Simulation summary

MACE-MPA-0 (machine-learned potential) predicts that the mercury tantalum oxide Hg₂Ta₂O₇ (space group Fd3̄m, #227) has a mean atomic volume of 13.6 Å³/atom.
GGA-PBEsol gives Al4PAs2Sb (space group R3m) (-0.5% uniaxial strain along [0001]) a lattice parameter along the a axis of 4.067 angstrom, a cell length c of 39.72 angstrom, a theoretical density of 3.595 g/cm3, a ⟨dNN⟩ of 2.449 angstrom, a shortest Sb–neighbor distance in the first coordination shell of 2.575 angstrom and a maximum distance from Sb to its first-shell neighbors of 2.644 angstrom.
GGA-PBEsol gives Li2FeP2S6 (space group P312) a lattice parameter along the a axis of 5.943 angstrom, a cell length c of 6.481 angstrom, a theoretical density of 2.714 g/cm3, a ⟨dNN⟩ of 2.187 angstrom, a shortest Li–neighbor distance in the first coordination shell of 2.588 angstrom and a maximum distance from Li to its first-shell neighbors of 2.644 angstrom.
GGA-PBEsol gives the aluminum nitride AlN a directionally averaged hole effective mass (harmonic mean) of 0.657 m_0.
PET-OMat-S+D3(BJ) (machine-learned potential) predicts that the hafnium zirconium oxide Hf₃ZrO₈ (space group P4̄m2, #115) (+1% uniaxial strain along [100]) has a mean atomic volume of 11.1 Å³/atom.
GGA-PBEsol gives the barium iron niobium oxide Ba₂FeNbO₆ (space group P4/mmm, #123) (-0.8% biaxial strain in the (110) plane) a lattice parameter along the a axis of 3.985 angstrom, a cell length c of 8.176 angstrom, a theoretical density of 6.644 g/cm3, a ⟨dNN⟩ of 2.130 angstrom, a shortest Ba–neighbor distance in the first coordination shell of 2.740 angstrom and a maximum distance from Ba to its first-shell neighbors of 2.973 angstrom.
LDA predicts that Sb (space group Cmmm, #65) has a density of states within about 0.4 eV of the Fermi energy of 0.544 states/eV per atom.
GGA-PBEsol predicts that LiNbO3-type ZnSnO3 (space group R3c) has a lattice parameter along the a axis of 5.283 angstrom, a cell length c of 14.01 angstrom, a theoretical density of 6.829 g/cm3 and a ⟨dNN⟩ of 2.006 angstrom. Experiment gives ZnSnO3 (R3c) a = 5.262, c = 14.003 Å (powder).